Computed values

AlBNP (P3m1) was studied in revPBE, where its V/N equals 11.8 A^3/atom.
Within SevenNet-l3i5 (machine-learned potential), ordered Hf₀.₅Ti₀.₅VO₄ (Cm) is found to have a V/N of 12.3 A^3/atom.
ordered Mg₀.₅Zn₀.₅Se (P6₃mc) was studied in PET-OMAD-S (machine-learned potential), where its V/N equals 24.2 A^3/atom.
Within MEAM (force field), CoCu (R-3m) is found to have a V/N of 11.6 A^3/atom.
LaYNb₂O₈ (P2) was studied in MACE-MPA-0 (machine-learned potential), where its V/N equals 13.4 A^3/atom.
zinc-blende CdS (F4̄3m) was studied in r2SCAN, where its V/N equals 25.4 A^3/atom. As measured, it has a volume of 24.81 Å³/atom (diffraction).
ordered LiFeSTe₀.₂₅Se₀.₇₅ (P3m1) was studied in PBE, where its V/N equals 19.0 A^3/atom.
Within PBE, Zr4Ni7Ge6 (Im-3m) is found to have a V/N of 14.8 A^3/atom.
KCl (Pm3̄m) was studied in PET-OMat-S+D3(BJ) (machine-learned potential), where its V/N equals 26.5 A^3/atom. When KCl (Fm-3m) is measured, the volume is 30.94 Å³/atom (diffraction).
Within PBE+D3(BJ), Bi₂Pd (I4/mmm) is found to have a V/N of 24.0 A^3/atom. Experiment gives Bi2Pd (I4/mmm) a volume of 24.46 Å³/atom (diffraction).
TaMoGe₂Si₂ (C2/m) was studied in SevenNet-l3i5 (machine-learned potential), where its V/N equals 14.9 A^3/atom.
NiS (P4₂/mmc) was studied in PBEsol, where its V/N equals 15.3 A^3/atom. In the lab, NiS (R3m) shows a volume of 14.02 Å³/atom (diffraction).
Within PBEsol, alpha-Ga₂O₃ is found to have a V/N of 9.7 A^3/atom. Experimentally, Ga2O3 (C2/m) has a volume of 10.44 Å³/atom (273 K, diffraction).
fcc Pd was studied in PBE, where its V/N equals 15.4 A^3/atom. Experimentally, it has a volume of 14.75 Å³/atom (diffraction).
InAlN2 (Pmn21) was studied in PET-OMat-S (machine-learned potential), where its V/N equals 13.1 A^3/atom.
Within PBE, NiAs-type RhBi (P6₃/mmc) is found to have a V/N of 21.6 A^3/atom. Experiment gives it a volume of 20.55 Å³/atom (diffraction).
Within PET-OMat-S (machine-learned potential), InAl2As3 (P3m1) is found to have a V/N of 25.4 A^3/atom.
Within PBE+D3(BJ), Sb4S3Te2Se (Pm) is found to have a V/N of 27.0 A^3/atom.
Fe3Al (Fm-3m) was studied in PET-OMat-S (machine-learned potential), where its V/N equals 11.7 A^3/atom.
Within PBEsol, YScInN3 (I4mm) is found to have a V/N of 12.7 A^3/atom.
C40 TaSi₂ (P6₂22) was studied in PET-OMAD-S (machine-learned potential), where its V/N equals 14.3 A^3/atom. Experiment gives it a volume of 14.47 Å³/atom (diffraction).
BaIn₄ (I4/mmm) was studied in PET-MAD-S 1.6 (machine-learned potential), where its V/N equals 30.1 A^3/atom.
Within PET-MAD-S 1.6 (machine-learned potential), KO₃Cl (Pnma) is found to have a V/N of 17.1 A^3/atom. Experimentally, KO3Cl (Pnma) has a volume of 17.35 Å³/atom (296 K, diffraction).
Within LDA, ordered Hf₀.₅Zr₀.₂₅Ti₀.₂₅Cl₃ (P3̄1m) is found to have a V/N of 23.7 A^3/atom.
ordered Na₀.₅Li₀.₅Ge₂N₃ (Cm) was studied in r2SCAN, where its V/N equals 11.9 A^3/atom.
Within LDA, Tl₂O (R3̄m) is found to have a V/N of 21.6 A^3/atom. Measurements on it find a volume of 22.51 Å³/atom (diffraction).
Within r2SCAN, ordered Zr₀.₅Ti₀.₅Si₂ (Amm2) is found to have a V/N of 15.5 A^3/atom.
ordered In₀.₅Ga₀.₅Se (R3m) was studied in LDA, where its V/N equals 25.6 A^3/atom.
ordered Sn₀.₄Ge₀.₆Se₀.₄S₀.₆ (Cm) was studied in SevenNet-l3i5 (machine-learned potential), where its V/N equals 25.5 A^3/atom.
PtSeTe (P3m1) was studied in PET-OMAD-S (machine-learned potential), where its V/N equals 22.0 A^3/atom.
Within PBEsol, ordered LaSc₄Al₀.₅In₀.₅N₆ (C2/m) is found to have a V/N of 12.3 A^3/atom.
Within rev-vdW-DF2, Cr₂SbBr₂I (Pmm2) is found to have a V/N of 26.5 A^3/atom.